Calculated properties

When Ga2CoSc2 (Amm2) is calculated with PBEsol, the average volume per atom is 16.6 Å³ per atom.
When Cu3Ti2 (P4/nmm) (+3.6% equibiaxial strain in (001)) is calculated with r²SCAN+D3(BJ), the average volume per atom is 13.8 Å³ per atom. Measurements on unstrained Cu3Ti2 (P4/nmm) find a volume of 13.67 Å³/atom (diffraction).